W3ZrSi5 (No. 8) by SevenNet-l3i5 (machine-learned potential) -> polycrystalline shear modulus in the Voigt-Reuss-Hill approximation 57.98 GPa, Young's modulus (Voigt–Reuss–Hill average) 157.3 GPa, Voigt-Reuss-Hill Poisson ratio ν_VRH 0.357, longitudinal wave speed cL in a polycrystal 5.216 km/s, vt (polycrystal) 2.460 km/s, Debye temperature from elastic wave velocities 333.6 K
NiCuAl2 (No. 123) by PBEsol (remark: without LO-TO splitting) -> maximum zone-center phonon frequency (no LO-TO splitting) 364 cm⁻¹
Al4TeSeS2, sheet by HSE06@PBE -> computed energy band gap 2.30 eV
AuCuSnBi (No. 156) by MACE-MPA-0 (machine-learned potential) -> polycrystalline shear modulus in the Voigt-Reuss-Hill approximation 17.60 GPa, Young's modulus (Voigt–Reuss–Hill average) 48.67 GPa, C11 88.85 GPa, C12 62.71 GPa, C13 52.90 GPa, C33 106.3 GPa
Bi3Te2Se (No. 156), biaxially strained by -0.8% in the (0001) plane by PET-MAD-S 1.6+D3(BJ) (machine-learned potential) -> total energy per atom referenced to zero strain 0.694 meV/atom, average in-plane stress (tensile positive) -0.408 GPa
PbWS2Se2 (No. 10), -0.8% [001] uniaxial strain by LDA (remark: doubtful) -> density of states N(E) averaged over approximately EF ± 0.2 eV 0.345 states/eV per atom
YTaBr2Cl6 (P1), +1% uniaxial strain along [001] by LDA -> computed energy band gap 1.52 eV
SrAl2TiO6 (No. 155) by vdW-DF -> CBM effective mass 1.33 m₀
Mn5FeGa2O12 (Cm) by PBE+U -> largest local magnetic moment (spin contribution) 3.950 μ_B
InSb (P4/mmm) by SCAN -> V/N 28.4 Å^3/atom; vs experiment: InSb (F-43m): volume 33.85 Å³/atom (diffraction)
ordered Si0.5Ge0.5 (No. 187), (10-10) biaxial strain, ε∥ = -1.5%, ε⊥ = 0 by GW (G0W0@PBE) -> computed energy band gap 0.70 eV; vs experiment: Si0.5Ge0.5 (alloy, amorphous): optical gap 1.43 eV (film, hydrogenated a-Si,Ge:H, about 50 at.% Ge, magnetron sputtered, Tauc plot)
CuAlTe2 (P3m1), -1% biaxial strain in the (0001) plane by PBE (remark: without LO-TO splitting) -> maximum zone-center phonon frequency (no LO-TO splitting) 359 cm⁻¹
CdCl2-type nickel chloride, biaxially strained by -3% in the (0001) plane by vdW-DF-C09 -> hole effective mass mh* harmonically averaged over directions 1.118 m₀, largest local magnetic moment (spin contribution) 1.408 μ_B, total energy per atom referenced to zero strain 14.17 meV/atom, average in-plane stress (tensile positive) -4.177 GPa; vs experiment: unstrained NiCl2 (R-3m): ordered moment 2.11 μB (for Ni)
hexagonal Ni2In (No. 194) by LDA (remark: doubtful) -> density of states N(E) averaged over approximately EF ± 0.2 eV 0.649 states/eV per atom
In2CuBi (No. 225), at a pressure of 8 GPa by PET-MAD-S 1.6 (machine-learned potential) -> V/N 21.6 Å^3/atom
Sc2AlY3N6 (No. 10) by PET-OMat-S (machine-learned potential) -> frequency of the lowest Γ-point optical mode (negative values denote imaginary frequencies) -47.90 cm⁻¹
RhCoPt2 (No. 123) by PBE -> net magnetization 0.72 Bohr magnetons per atom
GeTi3O8 (No. 160) by MACE-MPA-0 (machine-learned potential) -> V/N 24.0 Å^3/atom
Zr2N2O (No. 139) by SevenNet-l3i5 (machine-learned potential) -> bulk modulus B 142 GPa
Mn3FePd3Ni (No. 44), +3% [100] uniaxial strain by PBEsol (remark: not the ground state) -> net magnetization 2.04 Bohr magnetons per atom
ordered Sn0.25Si0.75O2 (No. 71) by PBEsol -> ρ_calc 5.113 g/cm³, mean nearest-neighbour distance 1.790 Å, cell parameter a 6.120 Å, b 6.248 Å, length of lattice vector c 11.24 Å
GaAlB2N4 (No. 156) by r2SCAN -> V/N 8.4 Å^3/atom
ordered Hf0.25Ti0.75O2 (No. 65), biaxially strained by +1.5% in the (100) plane by optB88-vdW -> hole effective mass mh* harmonically averaged over directions 2.425 m₀
H4FePtO4 (P2/m) by rVV10 -> ρ_calc 5.837 g/cm³, mean nearest-neighbour distance 1.225 Å, cell parameter a 4.340 Å, b 3.388 Å, length of lattice vector c 6.173 Å, β angle of the conventional unit cell 90.97 degrees